Calculated properties

At the DFT (r2SCAN) level, CaZrAsN (#129) shows a formation enthalpy of -1.58 eV atom⁻¹.

At the DFT (PBE) level, Li2MgGe (Fm-3m) shows a formation enthalpy of -0.29 eV atom⁻¹.

At the r²SCAN+D4 level, orthorhombic Sb2Se3 (Pnma) shows a formation enthalpy of -0.29 eV atom⁻¹. In experiments on it, the formation enthalpy is -0.2645 eV/atom (orthorhombic, 298 K).

At the DFT (PBE) level, CeCr2B6 (#71) shows a formation enthalpy of -0.62 eV atom⁻¹.

At the r²SCAN+U level, BaNiF4 (#36) shows a formation enthalpy of -3.27 eV atom⁻¹.

At the hybrid DFT (HSE06) level, Ba2Mo2O7Br2 (#12) shows a formation enthalpy of -2.17 eV atom⁻¹.

According to DFT (r2SCAN), SrLaC3 (I213) has a formation enthalpy of -0.17 eV atom⁻¹.

According to DFT (r2SCAN), KCuF2 (#141) has a formation enthalpy of -2.01 eV atom⁻¹.

According to DFT (r2SCAN), MgPb5 (I4/m) has a formation enthalpy of 0.12 eV atom⁻¹.

According to r²SCAN+rVV10, NiPSe3 (#12) has a formation enthalpy of -0.28 eV atom⁻¹.

According to r²SCAN+rVV10, Li5NSe (#187) has a formation enthalpy of -0.72 eV atom⁻¹.

According to DFT (PBE), FeHf(BO3)2 (#2) has a formation enthalpy of -2.38 eV atom⁻¹.

According to r²SCAN+rVV10, CsBiP2S6 (P-1) has a formation enthalpy of -0.64 eV atom⁻¹.

According to DFT (r2SCAN), Cr6ZnAs6Te (#160) has a formation enthalpy of -0.37 eV atom⁻¹.

According to DFT (r2SCAN), Y2Ni2In (#65) has a formation enthalpy of -0.54 eV atom⁻¹.

According to r²SCANh, AgZn2BS4 (#82) has a formation enthalpy of -0.64 eV atom⁻¹.

According to DFT (PBEsol), BaBiF6 (Cmme) has a formation enthalpy of -2.77 eV atom⁻¹.

At the DFT (PBEsol) level, ZrHgZn (#186) shows a formation enthalpy of -0.29 eV atom⁻¹.

At the DFT (PBE) level, Ti4Ga (#87) shows a formation enthalpy of -0.22 eV atom⁻¹.

At the DFT (r2SCAN) level, Ac2CdO4 (#227) (no spin) shows a formation enthalpy of -2.65 eV atom⁻¹.

According to DFT (r2SCAN), CaSc2HfO6 (#146) has a formation enthalpy of -3.71 eV atom⁻¹.

At the r²SCAN+U level, Mg2Mn2CrO8 (C2/m) shows a formation enthalpy of -2.25 eV atom⁻¹.

According to DFT (r2SCAN), 2H-MoTe2 (#194) has a formation enthalpy of -0.31 eV atom⁻¹. Experiment gives MoTe2 (P21/m) a formation enthalpy of -84 kJ/mol (powder, 298.15 K, quoted from O'Hare and Hope).

According to DFT (r2SCAN), GdRh2SiB (#107) has a formation enthalpy of -0.90 eV atom⁻¹.